DFT results

Task: estimate the HSE06 result for a neutral Si vacancy (site 5 of 5) in Si5C [Cmc21] (60-atom cell) (remark: doubtful: the average over energy may be far from the value at the Fermi level itself, and can even change the other way).
Answer: density of states within about 0.4 eV of the Fermi level 0.026 states/eV per atom

Q: What does PBEsol give for O replacing N in CaSnN2 [I-42d] (1 in 16)?
A: The calculated widest gap near the Fermi level is 1.179 eV and the calculated gap between filled and empty levels is 0.000 eV.
When undoped CaSnN2 (R-3m) is measured, the band gap is 2.3 eV (UV-vis diffuse reflectance).

Q: What does MS-PBEl give for Pt2S2SeTe [Cm]?
A: The density of states within about 0.4 eV of the Fermi level is 0.190 states/eV per atom.

Task: estimate the r2SCAN result for a Sr2PtI(001) slab [P21/m] (9.0 Å film).
Answer: mean distance to the nearest neighbour 3.142 Å, distance between the film's outermost nuclei 7.761 Å and shortest distance between two atoms 2.943 Å

Task: estimate the HISS result for Sc2Mn3ZnCd3 [Cm] (remark: doubtful: it includes the strain energy of another functional's geometry).
Answer: energy of mixing from Sc2Mn3Zn4 and Sc2Mn3Cd4 in the Fmmm structure 645.1 meV/atom

Task: estimate the r2SCAN result for Ba2PtCuSb2 [P-6m2].
Answer: lattice constant a 4.570 Å and lattice constant c 9.839 Å

Task: estimate the PBEsol result for Ag replacing Cu in Co7Cu [Fm-3m] (1 in 4).
Answer: density of states within about 0.4 eV of the Fermi level 1.159 states/eV per atom, spin polarisation near the Fermi level -66.91 %, net spin moment of the cell 45.29 μB and largest spin moment on one atom 1.665 μB

Task: estimate the HSE06 result for a trigonal BaSi2(10-11) slab [P-3m1] (11.6 Å film).
Answer: density of states within about 0.2 eV of the Fermi level 0.309 states/eV per atom